Simulation summary

Calculations on Bi2O2S (P-3m1) (-1% biaxial strain in the (0001) plane) with PET-OMat-S (machine-learned potential) yield an energy relative to the unstrained cell of 1.574 meV/atom and a mean in-plane stress, positive in tension of -1.379 GPa. With PBEsol, we obtain for Sr$_2$AuSb (No. 225) a volume of 29.2 Å³/atom. Calculations on Ti$_3$GeO$_8$ (No. 21) with HSE06 yield a volume of 11.1 Å³/atom. Calculations on Ru$_5$Cu (No. 187) with MACE-MPA-0 (machine-learned potential) yield a volume of 13.7 Å³/atom. With rVV10, we obtain for Sc$_2$CF$_2$ (No. 164) a bulk modulus of 81 GPa. With r2SCAN, we obtain for LuZnAl (No. 74) a volume of 18.4 Å³/atom. With r2SCAN, we obtain for WAs2 (C2/m) (+2% uniaxial strain along [010]) a volume of 17.2 Å³/atom. Calculations on NaP$_3$ (No. 166) with PBEsol (remark: without LO-TO splitting) yield a highest zone-center phonon frequency of 744 cm-1. Calculations on Hf$_2$Mn$_3$Ga (No. 166) (ε$_{biax}$ = -0.5% in the (0001) plane) with PET-OMat-S (machine-learned potential) yield an energy relative to the unstrained cell of 0.669 meV/atom and a mean in-plane stress, positive in tension of -1.473 GPa. Calculations on Hf$_2$SnS$_4$Se$_2$ (No. 164) with r2SCAN+D3(BJ)-ATM yield a mean electron effective mass of 0.50 m_e. With r2SCAN, we obtain for ZrRhCuSn (No. 216) a lattice constant a of 6.445 Å, a density of 9.338 g/cm³ and a mean distance to the nearest neighbour of 2.791 Å. With r2SCAN, we obtain for Li$_2$TaBiO$_6$ (No. 146) (ε$_{biax}$ = +1.5% in the (0001) plane) a volume of 11.2 Å³/atom. Calculations on cubic perovskite BaNbO$_3$ with LDA yield a Poisson's ratio (Hill average) of 0.288, a longitudinal speed of sound in a polycrystal of 6.947 km/s, a transverse speed of sound in a polycrystal of 3.787 km/s and an elastic Debye temperature of 528.3 K. With evGW0@r2SCAN, we obtain for AlBP$_2$ (No. 31) a calculated smallest direct gap of 1.526 eV. Calculations on TiAgAl (P63/mmc) with PBEsol yield a lowest optical phonon at the zone centre (negative if imaginary) of 85.04 cm⁻¹. Calculations on Ba$_2$Ca$_2$Ag$_4$AsP$_3$ (No. 8) with PBEsol yield a shear modulus (Hill average) of 36.56 GPa, a Young's modulus (Hill average) of 91.74 GPa, a highest zone-centre vibration of the computed cell of 282.6 cm⁻¹, an energy of mixing from BaCaAg2As2 and BaCaAg2P2 in the P-3m1 structure of 2.306 meV/atom, a Poisson's ratio (Hill average) of 0.255 and a longitudinal speed of sound in a polycrystal of 4.379 km/s. With r2SCAN, we obtain for Sc$_4$InAl (No. 187) a volume of 22.2 Å³/atom. Calculations on FeCoGa$_2$ (No. 12) with PBEsol+DMFT yield a largest lasting moment of a d shell in the paramagnet of 0.549 μB, a largest instantaneous moment of a d shell of 1.800 μB and a mass enhancement of the quasiparticles of 1.653. Calculations on ZnInAlSe2S2 (C2) with r2SCAN+rVV10 yield a formation energy of -0.96 eV/atom. Calculations on MgSiAsP (I212121) with MACE-MPA-0 (machine-learned potential) yield a lowest optical phonon at the zone centre (negative if imaginary) of 100.6 cm⁻¹. Calculations on PbSi$_2$Ge$_3$ (No. 156) with PBEsol yield an elastic constant C33 of 112.5 GPa, an elastic constant C44 of 25.16 GPa, a Poisson's ratio (Hill average) of 0.306, a longitudinal speed of sound in a polycrystal of 4.233 km/s, a transverse speed of sound in a polycrystal of 2.238 km/s and an elastic Debye temperature of 257.6 K. Calculations on CsMgAgSe$_2$ (No. 67) with HSE06 yield a highest zone-centre vibration of the computed cell of 335.1 cm⁻¹. When unstrained AgAlTe2 (I-42d) is measured, the band gap is 2.27 eV (300 K, room-temperature measurement quoted from Tell et al.). Calculations on chalcopyrite AgAlTe$_2$ (ε$_{biax}$ = -0.8% in the (110) plane) with HSE06 yield a calculated band gap of 2.09 eV. With SevenNet-0+D3(BJ) (machine-learned potential), we obtain for Li$_2$InGaSe$_4$ (No. 82) (6 GPa) a volume of 21.5 Å³/atom.